DFT results

Q: What does DFT (PBE) give for rhombohedral Li2TaNbO6 (R3, no. 146)?
A: The lattice parameter along the a axis is 5.189 Å, the lattice constant c is 13.96 Å, the crystallographic density Dx is 5.873 g/cc, the mean nearest-neighbor separation is 1.940 Å and the average distance between Li and its 6 nearest neighbours is 2.180 Å.

Task: estimate the DFT (PBEsol) result for Mg substituting for Cd in SrPdCdGa2 (Cmme) (1 in 6).
Answer: lattice parameter along the a axis 6.222 Å, b-axis lattice constant 6.238 Å, lattice constant c 10.93 Å, ⟨dNN⟩ (dopant site, 8-fold coordination) 2.952 Å and volumetric strain based on volume per atom 0.169 %

Task: estimate the DFT (r2SCAN) result for monoclinic Mg2GeSiN4 (P21, no. 4).
Answer: lattice parameter along the a axis 5.387 Å, b-axis lattice constant 5.067 Å, lattice constant c 6.535 Å, crystallographic density Dx 3.823 g/cc, mean nearest-neighbor separation 1.849 Å and lattice parameter β (conventional cell) 90.12 degrees

Q: What does DFT (PBEsol) give for cubic copper (Fm-3m, no. 225)?
A: The lattice parameter along the a axis is 3.568 Å, the crystallographic density Dx is 9.291 g/cc, the mean nearest-neighbor separation is 2.523 Å and the average distance between Cu and its 12 nearest neighbours is 2.523 Å.
In experiments on Cu (Fm-3m), a = 3.61 Å (cubic) and the density is 8933 kg/m³.

Q: What does DFT (PBEsol) give for shandite-type Co3In2S2?
A: The lattice parameter along the a axis is 5.237 Å and the lattice constant c is 13.38 Å.
Experimentally, it has a = 5.313, c = 13.652 Å (298 K, neutron powder diffraction).

Task: estimate the DFT (PBEsol) result for the Cd(Sn) defect in A15 niobium-tin (1/8 substitution).
Answer: lattice parameter along the a axis 5.256 Å, ⟨dNN⟩ (dopant site, 12-fold coordination) 2.948 Å and volumetric strain based on volume per atom -0.167 %

Q: What does DFT (PBEsol) give for trigonal CsRbTiF6 (P3m1, no. 156)?
A: The lattice parameter along the a axis is 6.041 Å, the lattice constant c is 4.912 Å, the crystallographic density Dx is 4.068 g/cc, the mean nearest-neighbor separation is 2.138 Å and the smallest interatomic separation is 1.876 Å.

Task: estimate the DFT (PBEsol) result for Ga substituting for Si in HfZr2SiO8 (I-4) (1 in 4).
Answer: lattice parameter along the a axis 4.964 Å, lattice constant c 10.36 Å, ⟨dNN⟩ (dopant site, 4-fold coordination) 1.853 Å and volumetric strain based on volume per atom 0.836 %

Task: estimate the DFT (r2SCAN) result for the Ba(Rb) defect in vacancy-ordered double perovskite rubidium hexachloropalladate (1/8 substitution).
Answer: lattice parameter along the a axis 9.867 Å, ⟨dNN⟩ (dopant site, 12-fold coordination) 3.389 Å and volumetric strain based on volume per atom -2.201 %

Task: estimate the DFT (PBE) result for a sheet of WS2.
Answer: lattice parameter along the a axis 3.186 Å and out-of-plane distance between the outermost atoms 3.145 Å

Q: What does PBE+D3(BJ) give for tetragonal SnCuO2 (P4mm, no. 99)?
A: The lattice parameter along the a axis is 3.846 Å, the lattice constant c is 4.135 Å, the crystallographic density Dx is 5.816 g/cc, the mean nearest-neighbor separation is 2.031 Å and the avg. interlayer spacing is 4.135 Å.

Q: What does r2SCAN+D3(BJ) give for the Sb(Se) defect (site 1 of 3) in trigonal Mo2SSe3 (P3m1, no. 156) (1/12 substitution)?
A: The lattice parameter along the a axis is 3.271 Å, the lattice constant c is 12.96 Å, the ⟨dNN⟩ (dopant site, 3-fold coordination) is 2.754 Å and the volumetric strain based on volume per atom is 1.243 %.

Task: estimate the DFT (PBE) result for tetragonal Ba2SrTi3O9 (P4mm, no. 99).
Answer: lattice parameter along the a axis 3.966 Å and lattice constant c 12.39 Å

Task: estimate the DFT (PBE) result for MgCo6P4 (P-6m2).
Answer: lattice parameter along the a axis 6.563 Å, lattice constant c 3.357 Å, crystallographic density Dx 6.654 g/cc, mean nearest-neighbor separation 2.277 Å and average distance between Mg and its 12 nearest neighbours 2.763 Å
When it is measured, a = 6.609, c = 3.38 Å (diffraction).

Q: What does DFT (PBEsol) give for vanadium at the Si position (site 1 of 2) in rhombohedral MgZnSi2O6 (R3, no. 146) (1/8 substitution)?
A: The lattice parameter along the a axis is 4.788 Å, the lattice constant c is 13.69 Å, the ⟨dNN⟩ (dopant site, 6-fold coordination) is 1.911 Å and the volumetric strain based on volume per atom is 1.532 %.

Q: What does DFT (r2SCAN) give for tetragonal TaNbC2 (P4/mmm, no. 123)?
A: The lattice parameter along the a axis is 3.164 Å and the lattice constant c is 4.474 Å.